DFT results

face-centered cubic palladium, -0.8% uniaxial strain along [111] by MACE-MPA-0 (machine-learned potential) -> volume per atom 15.5 Å³ per atom; vs expt.: unstrained Pd (Fm-3m): volume 14.71 Å³/atom (diffraction)
Zn2SbBr (I-42d, #122) by optPBE-vdW -> volume per atom 30.2 Å³ per atom
MgHgSe2 (I-42d, #122), +1% uniaxial strain along [001] by TM -> volume per atom 27.5 Å³ per atom
Ag3C3N3Te2S (Cm, #8) by HSE06 -> volume per atom 27.9 Å³ per atom
B2 CoFe (Pm-3m), -2.4% biaxial strain in the (110) plane by MACE-MPA-0 (machine-learned potential) -> volume per atom 11.3 Å³ per atom; vs expt.: unstrained CoFe (Pm-3m): volume 11.66 Å³/atom (diffraction)
BaSbAsO6 (P312, #149), at 8 GPa by SevenNet-l3i5+D3(BJ) (machine-learned potential) -> volume per atom 13.9 Å³ per atom
CoPt3 (R-3m) by EAM (force field) -> volume per atom 14.0 Å³ per atom; vs expt.: CoPt3 (Pm-3m): volume 14.06 Å³/atom (diffraction)
cesium hexachloroniobate(V) (R-3, #148), at 2 GPa by PET-MAD-S 1.6 (machine-learned potential) -> volume per atom 26.4 Å³ per atom
Ga7AlS8 (P3m1, #156), +1% uniaxial strain along [11-20] by r2SCAN+D3(BJ) -> volume per atom 21.7 Å³ per atom
Sc2InYN4 (P2/m, #10) by N12 -> volume per atom 12.1 Å³ per atom
Hf2ZrTiO8 (I-42m) by r2SCAN -> volume per atom 11.0 Å³ per atom
VNi (P4/mmm) by PET-OMat-S (machine-learned potential) -> volume per atom 11.9 Å³ per atom
K2SrIn (P4/mmm, #123) by PET-OMat-S (machine-learned potential) -> volume per atom 50.3 Å³ per atom
In2Al2PSb3 (P3m1) by BLYP -> volume per atom 32.9 Å³ per atom
CsAu2PSe4 (I222, #23), at 1.5 GPa by HSE06 -> volume per atom 29.6 Å³ per atom
2H-silicon carbide (P63mc, #186), started as wurtzite by r2SCAN -> volume per atom 10.3 Å³ per atom; vs expt.: volume 10.34 Å³/atom (diffraction)
Zn2Al (Cmmm, #65) by SG4 -> volume per atom 15.0 Å³ per atom
Ga3AlN3P (P3m1, #156) by PBEsol -> volume per atom 13.2 Å³ per atom
CuAu-ordered GaAlN2 by PBEsol -> volume per atom 10.9 Å³ per atom
Rb2ZnGeS4 (I-42m, #121) by optB86b-vdW -> volume per atom 24.8 Å³ per atom
Sr2CdBi2 (Cmc21, #36) by r2SCAN -> volume per atom 35.7 Å³ per atom
Cu2CdGeS3Se (Cm) by PBEsol -> volume per atom 20.1 Å³ per atom
zinc-blende aluminum nitride, +0.75% uniaxial strain along [111] by PET-OMat-S (machine-learned potential) -> volume per atom 10.7 Å³ per atom; vs expt.: unstrained AlN (P63mc): volume 10.43 Å³/atom (diffraction)
Li2In2S3Se (C2) by r2SCAN -> volume per atom 23.7 Å³ per atom